- Cs$_2$TlPb$_3$I$_9$ (space group P-3m1): revPBE (remark: doubtful: it includes the strain energy of another functional's geometry) formation energy per atom -0.92 eV per atom
- PdNiGeSi (space group Pm): SevenNet-0 (machine-learned potential) formation energy per atom -0.46 eV per atom
- Pd2CoPtGe4 (space group Pm): optB88-vdW formation energy per atom -0.37 eV per atom
- SrReH9 (space group P63/mmc): PBEsol formation energy per atom -0.32 eV per atom
- PtIn2 (space group Fm-3m): PBEsol formation energy per atom -0.48 eV per atom
- AlPd$_6$Au (space group P4/mmm): rVV10 (remark: doubtful: it includes the strain energy of another functional's geometry) formation energy per atom -0.28 eV per atom
- Mg$_4$Cr$_2$Ag$_3$ (space group C2/m): PBE formation energy per atom 0.23 eV per atom
- Cs$_3$NiCl$_5$ (space group I4/mcm): PBEsol formation energy per atom -1.54 eV per atom
- M-YTaO4 (space group C2/c): LDA (remark: doubtful: it includes the strain energy of another functional's geometry) formation energy per atom -3.76 eV per atom [lab value: formation enthalpy -3.571 eV/atom (powder, 298 K, oxide melt solution calorimetry)]
- Sc$_5$GaN$_6$ (space group P-6m2): AM05 (remark: doubtful: it includes the strain energy of another functional's geometry) formation energy per atom -1.74 eV per atom
- AuIn$_8$Sb (space group C222): r2SCAN formation energy per atom -0.09 eV per atom
- TiZrGe$_2$O$_8$ (space group I-4m2): MACE-MPA-0 (machine-learned potential) formation energy per atom -2.48 eV per atom